Simulation summary

N12 gives SnLiCsS$_2$ (space group C2/m) a calculated bandgap energy of 1.5 eV.
DFT-HSE06 predicts that In4AlP5 (space group R3m) has a calculated bandgap energy of 1.7 eV. As measured, Al0.2In0.8P (P63mc) has a band gap of 1.8 eV (nanostructure, 300 K, broad cathodoluminescence peak assigned to the shell).
DFT-HSE06 gives SrTe$_2$ (space group C2/c) a calculated bandgap energy of 0.8 eV.
RS-DDH gives RhSrKH$_6$ (space group F$\bar{4}$3m) a calculated bandgap energy of 5.4 eV.
SCAN gives Nb4B2SnGe (space group P-6m2) a calculated bandgap energy of 0.0 eV.
DFT-r2SCAN gives Hf$_2$SrBa$_3$Se$_6$S$_2$ (space group C2) a calculated bandgap energy of 2.9 eV.
DFT-HSE06 predicts that Cs5Rb3Te4 (space group Pm) has a calculated bandgap energy of 2.5 eV.
DD-r2SCANH gives ordered In$_{0.25}$Al$_{0.75}$As (space group P$\bar{4}$3m) (+1.6% [001] uniaxial strain) a calculated bandgap energy of 2.2 eV.
DFT-HSE06 predicts that BaCu2GeSe4 (space group I222) (-0.75% biaxial strain in the (001) plane) has a calculated bandgap energy of 1.2 eV. In the lab, unstrained BaCu2GeSe4 (P31) shows a band gap of 1.91 eV (powder, optical).
HISS gives orthorhombic ZnSiN$_2$ (space group Pna2$_1$) a calculated bandgap energy of 5.8 eV.
DFT-PBEsol gives famatinite Cu$_3$SbS$_4$ (+1% [100] uniaxial strain) a calculated bandgap energy of 0.0 eV. In the lab, unstrained Cu3SbS4 (famatinite, I-42m) shows a band gap of 0.74 eV (298 K).
r2SCAN+D3(BJ) predicts that ScHOSe (space group P21/m) has a calculated bandgap energy of 1.7 eV.
r2SCAN+SOC gives Al$_9$Nb$_2$W (space group Fmmm) a calculated bandgap energy of 0.0 eV.
DFT-HSE06 gives Cu3Ni (space group P63/mmc) (on the lattice of Cu3Al) a calculated bandgap energy of 0.0 eV. In experiments on unstrained Cu0.75Ni0.25 (alloy, Fm-3m), the band gap is 0 eV (metallic, no gap).
GW (G0W0 from r2SCAN) gives K2ZnCdSTe2 (space group Cm) a calculated bandgap energy of 3.0 eV.
ωB97X gives Kr (space group Pm-3n) (at 6 GPa) a calculated bandgap energy of 13.2 eV. Experimentally, Kr (solid) at ambient pressure has a band gap of 11.6 eV (between occupied and unoccupied single-particle bands).